Simulation summary

rock-salt sodium fluoride / PBEsol / shear modulus (Hill average) 32.19 GPa / Young's modulus (Hill average) 79.48 GPa / elastic constant C11 105.7 GPa / elastic constant C12 22.06 GPa / elastic constant C44 26.99 GPa / Poisson's ratio (Hill average) 0.235 [expt.: shear modulus = 31.4 GPa (298 K, ultrasonic pulse superposition), Young's modulus = 76 GPa, C11 = 97 GPa (NaCl type, single crystal, 300 K), C12 = 25 GPa (rock-salt), C44 = 28.22 GPa (cubic, single crystal, 300 K), Poisson's ratio = 0.24 (single crystal, 300 K, isotropic average of handbook single-crystal elastic constants)]
HfTaCN in P4/mmm / r2SCAN / energy of formation -1.3 eV per atom